First-principles data

Formula & Space group & System & Functional & Remark & Bulk modulus [GPa] & experiment \\
\hline
Zr6AuSn & Pm-3, No. 200 & - & DFT (r2SCAN) & - & 115 & - \\
Lu5IrIn4 & P4/mmm & - & PET-OMat-S (machine-learned potential) & - & 67 & - \\
FeAg3 & Pm-3m, No. 221 & - & WC & not the ground state & 121 & - \\
Ti4PbC2Se & P-6m2, No. 187 & - & PET-MAD-S 1.6 (machine-learned potential) & - & 125 & - \\
LaZr2Pb & Cmcm & - & MACE-MPA-0 (machine-learned potential) & - & 62 & - \\
Ni2CuAl6 & Immm, No. 71 & - & DFT (PBEsol) & - & 115 & - \\
HfSiS & P4/nmm, No. 129 & - & DFT (PBEsol) & - & 149 & - \\
Ga2Al2AsSb3 & C2, No. 5 & - & DFT (PBEsol) & - & 57 & - \\
MgSn2As2 & R-3m & - & DFT (PBEsol) & - & 54 & - \\
TaMnRh2 & P4/mmm, No. 123 & - & DFT (PBEsol) & - & 225 & - \\
SrIr2SiGe & I4mm, No. 107 & - & MACE-MPA-0 (machine-learned potential) & - & 85 & - \\
Ti8NiCd3 & P4/mmm, No. 123 & - & DFT (PBEsol) & - & 110 & - \\
In2B2PSb3 & P-4m2, No. 115 & - & DFT (PBEsol) & - & 72 & - \\
γ-MgH2 & Pbcn, No. 60 & - & DFT (PBEsol) & - & 49 & bulk modulus = 44 GPa (295 K) \\
Pb3CdS4 & P4/mmm, No. 123 & - & PET-MAD-S 1.6 (machine-learned potential) & - & 57 & - \\
Ta6V2Au & Immm, No. 71 & - & DFT (PBEsol) & - & 209 & - \\
Fe4Pt2Au3 & Imm2, No. 44 & - & EAM (force field) & - & 189 & - \\
RhZn7 & Fm-3m & - & MACE-MPA-0 (machine-learned potential) & - & 94 & - \\
SrTiH4 & R-3m, No. 166 & - & MACE-MPA-0 (machine-learned potential) & - & 58 & - \\
Ti3SnN & Cmcm, No. 63 & - & DFT (r2SCAN) & - & 147 & - \\
Pd4Ag2ZnHg & P4/mmm, No. 123 & - & DFT (r2SCAN) & - & 138 & - \\
LaV2O6 & C2/m & - & SevenNet-0 (machine-learned potential) & doubtful: it relaxed to a cell whose proportions differ from the given one's by over 8% & 86 & - \\
TaW4CrN6 & P-6m2 & - & MACE-MPA-0 (machine-learned potential) & - & 371 & - \\
MnPt3 & P63/mmc, No. 194 & - & DFT (r2SCAN) & - & 220 & - \\
CuMn2Al3 & P4/mmm, No. 123 & - & SevenNet-0 (machine-learned potential) & - & 147 & - \\
In8Bi2AsP3 & Pm, No. 6 & - & PET-MAD-S 1.6 (machine-learned potential) & - & 50 & - \\
W4V3 & R-3m, No. 166 & - & DFT (PBEsol) & - & 270 & - \\
PtAl5 & P-3m1 & - & MACE-MPA-0 (machine-learned potential) & - & 92 & - \\
SbBS & R-3m, No. 166 & - & r2SCAN+rVV10 & - & 54 & - \\
NbPt2 & Fd-3m & on the lattice of NbNi2 & PET-OMat-S (machine-learned potential) & - & 743 & - \\
Ag2ScAlO4 & R-3m, No. 166 & - & SevenNet-l3i5 (machine-learned potential) & - & 136 & - \\
Sn4SSe2Te & R3m, No. 160 & - & PET-MAD-S 1.6 (machine-learned potential) & - & 29 & - \\